First-principles data

1. CaIrGaZn (R3m): PBEsol volume 20.3 A^3/atom
2. Co2FeAl (Fm-3m), -1.5% axial strain in the [111] direction: SevenNet-0 (machine-learned potential) volume 11.5 A^3/atom
3. TiNiGa (P-62m): PBEsol volume 13.4 A^3/atom; vs observed: volume 14.08 Å³/atom (diffraction)
4. La2Fe2Al2C (C2/m): r2SCAN+rVV10 volume 18.7 A^3/atom